First-principles data

## Sc4Bi3Te in Cmmm
r²SCAN+rVV10 results
energy of formation: -0.98 eV per atom

## GaMg6NaO8 in P4/mmm
r²SCAN results
density: 3.99 g/cm³
energy above competing phases: 85 meV/atom
cohesive energy: 4.97 eV/atom

## Ge2UZn in P4/mmm
r²SCAN results
shear modulus: 62 GPa
Young's modulus: 152 GPa

## O32ScSn4Sr23 in Cmmm
r²SCANh results
density: 4.95 g/cm³
energy above competing phases: 72 meV/atom

## GaGeZr in Cmcm, (151) surface
r²SCAN results
surface energy: 1.25 J/m²

## As3SiZr2 in P-4m2
r²SCAN results
energy of formation: -0.90 eV per atom

## I2ORb4 in I4/mmm
r²SCAN+rVV10 results
net moment: 0.00 μB per atom

## CsCuSe3Zr in Cmcm
r²SCAN+rVV10 results
remark: without LO-TO splitting
top optical phonon: 232 cm⁻¹

## In2S3 in R-3c
r²SCAN+rVV10 results
calculated band gap: 1.08 eV
lab value: In2S3 (β, I41/amd): band gap = 2.0 eV (direct)

## Sc8CoZn2 in C2/m
r²SCAN results
remark: the magnetic order is undecided
net moment: 0.00 μB per atom

## GeHgS in Pmmn
r²SCAN+rVV10 results
energy of formation: -0.12 eV per atom

## CuPt2Zr in Pmmn, (001) surface
r²SCAN results
remark: on (001), O next to Zr, H to Pt and Zr
barrier to splitting adsorbed H2O in r2SCAN: 0.72 eV
barrier to splitting gaseous H2O in r2SCAN: 0.09 eV
energy of H2O's fragments side by side in r2SCAN: -0.77 eV
transition-state energy for splitting H2O in r2SCAN: 0.089 eV

## Sn(SCN)2 in P-1
r²SCAN+rVV10 results
calculated band gap: 2.62 eV
lab value: optical gap = 3.37 eV (powder, diffuse reflectance)

## Cu12Nb4STe15 in R3m
HSEsol results
net moment: 0.00 μB per atom

## Mo2RhB2 in Pnnm, (110) surface
BEEF-vdW, on RPBE's structures results
adsorption energy of CO by BEEF-vdW: -1.79 eV

## BeGeAs2 in I-42d
r²SCAN results
density: 4.85 g/cm³
energy above competing phases: -65 meV/atom
cohesive energy: 3.59 eV/atom

## Ga2GdNi in Cmmm
r²SCAN results
density: 8.15 g/cm³
energy above competing phases: -32 meV/atom
cohesive energy: 4.26 eV/atom
states at Fermi level: 0.46 per eV per atom

## Cu16Zn8Sn7MoS32 in Cm
r²SCANh results
remark: the magnetic order is undecided
net moment: 0.03 μB per atom

## GeHg2S4 in I-42m
HSE06 results
energy of formation: -0.32 eV per atom

## Ca23CrO32Zr4 in P2/m
r²SCAN0 results
volume: 14.2 Å³ per atom

## Ag3Ga8Y3 in Immm
PBEsol results
shear modulus: 53 GPa
Young's modulus: 132 GPa

## BaGe2P2 in P4_2mc
HSE06 results
calculated band gap: 1.24 eV

## Ga2Hf5N3 in R-3m, compare: mixture
BEEF-vdW against the same mixture relaxed again results
energy in BEEF-vdW above the mixture of its competing phases: 14 meV per atom

## ReTe2 in P-1, interstitial Fe
r²SCAN+rVV10, against HSE06's band edges results
defect's donor level, below the conduction-band bottom: 0.44 eV
defect's deepest level, from the nearer band edge: 0.43 eV